Simulation summary

At the WC level, a sheet of SnO (+1% uniaxial strain in its plane, at right angles to a shortest lattice vector) shows a conduction band minimum below the vacuum level of 3.0 eV.
At the DFT (PBEsol) level, B<sub>12</sub>PbSi (P4/mmm) (remark: doubtful) shows an average electron effective mass of 0.29 mₑ.
As measured, unstrained WS2 (P63/mmc) has a density of 7.6 g/cm³. At the DFT (PBEsol) level, tungsten sulfide (WS<sub>2</sub>) (P2<sub>1</sub>/c) (under uniaxial strain of -2% in the [001] direction) shows a unit-cell parameter a of 6.065 angstrom, a cell parameter along the b axis of 5.990 angstrom, a lattice constant c of 6.059 angstrom, a ρ of 8.308 g cm⁻³, an avg. NN distance r<sub>NN</sub> of 2.348 angstrom and a shortest S–X distance (X in the first shell) of 2.319 angstrom.
At the DFT (PBEsol) level, B2 AuZn (remark: doubtful) shows an average Fermi velocity of 16.05 10⁵ m/s.
At the DFT (PBEsol) level, the Mo-Ru-Ni compound MoRuNi<sub>2</sub> (Pmmm) shows a volume of 12 Å^3/atom.
According to DFT (PBEsol), indium gallium nitride (In<sub>3</sub>GaN<sub>4</sub>) (R3m) has a stiffness matrix element C44 of 49.51 GPa, a Hill-averaged Poisson ratio of 0.322, a calculated Vickers hardness (empirical relation) of 8.737 GPa, a longitudinal wave velocity of the polycrystalline aggregate of 5.718 km/s, a polycrystalline transverse sound velocity of 2.928 km/s and a Debye temperature Θ<sub>D</sub> from the average sound velocity of 400.8 K.
At the PW91 level, manganese ruthenium oxide (MnRuO<sub>3</sub>) (R3c) shows a magnetic moment of 0.6 μ_B/atom.
At the DFT (PBEsol) level, the Li-Ag-In-Sn compound Li<sub>4</sub>AgInSn<sub>2</sub> (R-3m) shows a DOS near E<sub>F</sub> (about ±0.2 eV) of 0.313 states/eV per atom.
At the DFT (PBE) level, lanthanum tin tantalum oxide (LaSn<sub>2</sub>TaO<sub>6</sub>) (C2/m) (remark: doubtful: it includes the strain energy of another functional's geometry) shows an E<sub>form</sub> of -2.3 eV atom⁻¹.
According to DFT (PBEsol), GeSiP<sub>2</sub>O (Cc) has an average electron effective mass of 0.40 mₑ.
At the PET-OMAD-S (machine-learned potential) level, gold zinc hydride (AuZnH<sub>2</sub>) (P4/mmm) (remark: doubtful: it relaxed to a cell whose proportions differ from the given one's by over 8%) shows a stiffness matrix element C44 of 12.20 GPa, a Hill-averaged Poisson ratio of 0.335, a longitudinal wave velocity of the polycrystalline aggregate of 2.978 km/s, a polycrystalline transverse sound velocity of 1.484 km/s and a Debye temperature Θ<sub>D</sub> from the average sound velocity of 218.5 K.
According to DFT (PBEsol), platinum cobalt silicide (PtCo<sub>5</sub>Si<sub>3</sub>) (Amm2) has a volume of 12 Å^3/atom.
At the DFT (PBEsol) level, HfSiW2O10 (Pmm2) (on the lattice of HfGeW2O10) (remark: doubtful) shows a DOS near E<sub>F</sub> (about ±0.4 eV) of 0.078 states/eV per atom.
According to PET-OMAD-S (machine-learned potential), titanium tantalum aluminum carbide (TiTa<sub>7</sub>Al<sub>2</sub>C<sub>6</sub>) (P3m1) ((0001) biaxial strain, ε = -0.5%) has a volume of 12 Å^3/atom.
According to DFT (PBEsol), a two-dimensional structure of molybdenum sulfide (MoS<sub>2</sub>) (biaxial strain ε<sub>∥</sub> = -1.6%) (remark: without LO-TO splitting) has a top zone-centre optical mode of 479 cm⁻¹.
In experiments on BaCl2 (Pnma), a = 7.878, b = 4.736, c = 9.436 Å (polycrystal, 295 K, X-ray diffraction, on the paper's own axes). In experiments on unstrained BaCl2 (α, Pnma), the density is 3.86 g/cm³. At the DFT (PBEsol) level, barium chloride (BaCl<sub>2</sub>) (Pnma) ((100) biaxial strain, ε = -0.75%) shows a unit-cell parameter a of 7.819 angstrom, a cell parameter along the b axis of 4.640 angstrom, a lattice constant c of 9.261 angstrom, a ρ of 4.117 g cm⁻³, an avg. NN distance r<sub>NN</sub> of 3.065 angstrom and a shortest Cl–X distance (X in the first shell) of 3.011 angstrom.
At the HSE06@PBE level, barium tin sulfide (Ba<sub>3</sub>SnS<sub>5</sub>) (I4/mcm) ((001) biaxial strain, ε = +3%) shows a calculated lowest direct bandgap of 2.730 eV.
In experiments on InAs (F-43m), the shear modulus is 30.5 GPa (isotropic average), the Young's modulus is 76 GPa (polycrystal) and the Poisson's ratio is 0.3. At the DFT (PBEsol) level, rock-salt InAs (Fm-3m) shows a DOS near E<sub>F</sub> (about ±0.2 eV) of 0.565 states/eV per atom, an average Fermi velocity of 8.501 10⁵ m/s, a Voigt–Reuss–Hill shear modulus of 28.42 GPa, a polycrystalline Young's modulus (Hill) of 75.37 GPa, a relative energy vs. the sphalerite-type polymorph of 134.1 meV atom⁻¹ and a Hill-averaged Poisson ratio of 0.326.
At the revPBE level, Ru<sub>5</sub>CoSi<sub>2</sub>Ge (Amm2) (remark: doubtful: it includes the strain energy of another functional's geometry) shows an E<sub>form</sub> of -0.2 eV atom⁻¹.
According to DFT-LDA, SnSi<sub>2</sub>Ge<sub>3</sub> (Imm2) (under uniaxial strain of -2% in the [010] direction) has a volume of 23 Å^3/atom.
At the r²SCAN+rVV10 level, AuAsP<sub>2</sub>Se<sub>7</sub> (C2) (remark: doubtful: it includes the strain energy of another functional's geometry) shows an E<sub>form</sub> of 0.0 eV atom⁻¹.
At the DFT-LDA level, SnGeSi<sub>4</sub> (P3m1) (under uniaxial strain of -0.75% in the [1-100] direction) shows a softest optical mode frequency at q = 0 (negative if unstable) of 62.25 cm⁻¹.
At the RPBE level, the Fe-Ru compound FeRu (Pm-3m) (+2% (001) biaxial strain, out-of-plane dimension fixed) shows a magnetic moment of 0.0 μ_B/atom.
According to DFT (r2SCAN), the Th-Pb compound Th<sub>3</sub>Pb<sub>2</sub> (P4/mbm) has a DOS near E<sub>F</sub> (about ±0.2 eV) of 0.887 states/eV per atom.